{"formula": "delafossite CuRhO2", "sg": "R-3m", "xc": "PBE", "conduction-band effective mass [m0]": 0.54}
{"formula": "3R-MoS2", "sg": "R3m", "case": "(0001)-plane biaxial strain: -1%", "lab value": "MoS2 (P63/mmc): electron mass = 0.85 m_e (approximate, electron-doped surface layer, density of order 1e13 cm-2, ARPES)", "xc": "PBE+D3(BJ)", "conduction-band effective mass [m0]": 0.57}
{"formula": "Ca3Li3SbPAs", "sg": "P-6", "xc": "LDA", "conduction-band effective mass [m0]": 0.28}
{"formula": "Ga2AlAs3", "sg": "P3m1", "xc": "PBEsol+D3(BJ)", "conduction-band effective mass [m0]": 0.06}
{"formula": "ordered Rb0.5Li0.5F", "sg": "C2/c", "case": "+2% strain applied along the [100] axis", "xc": "PBEsol", "conduction-band effective mass [m0]": 0.54}
{"formula": "Sn2O3", "sg": "P21/c", "case": "using the Pb2O3 cell parameters", "xc": "LAK", "conduction-band effective mass [m0]": 0.98}
{"formula": "Zn3InScO6", "sg": "R3m", "case": "+3% strain applied along the [11-20] axis", "xc": "r2SCAN", "conduction-band effective mass [m0]": 0.31}
{"formula": "ordered In0.75Ga0.25P", "sg": "Cm", "case": "(001)-plane biaxial strain: +0.75%", "xc": "PBE", "conduction-band effective mass [m0]": 0.05}
{"formula": "vacancy-ordered double perovskite Cs2PtCl6", "case": "+1% [111] uniaxial strain, lateral dimensions fixed", "xc": "PBEsol", "conduction-band effective mass [m0]": 0.85}
{"formula": "Na4AlVO6", "sg": "F222", "xc": "LDA", "conduction-band effective mass [m0]": 3.18}
{"formula": "MgBiVO5", "sg": "P21/c", "case": "biaxially strained by +2.4% in the (001) plane, cell otherwise fixed", "xc": "PBEsol", "remark": "doubtful", "conduction-band effective mass [m0]": 2.80}
{"formula": "WCrO6", "sg": "P21", "xc": "PBEsol", "remark": "doubtful", "conduction-band effective mass [m0]": 1.04}
{"formula": "InGa3Al2N6", "sg": "Pm", "case": "+2% uniaxial strain along [010], other dimensions held", "xc": "r2SCAN", "conduction-band effective mass [m0]": 0.19}
{"formula": "ZnSe", "sg": "P6422", "lab value": "ZnSe (F-43m): electron mass = 0.13 m_e", "xc": "SCAN", "conduction-band effective mass [m0]": 0.10}
{"formula": "ordered Mg0.8Zn0.2O", "sg": "R-3m", "case": "(10-10)-plane biaxial strain: +3%", "xc": "r2SCAN", "conduction-band effective mass [m0]": 0.38}
{"formula": "AgSbO2", "sg": "P4mm", "xc": "PBE+D3(BJ)", "conduction-band effective mass [m0]": 0.59}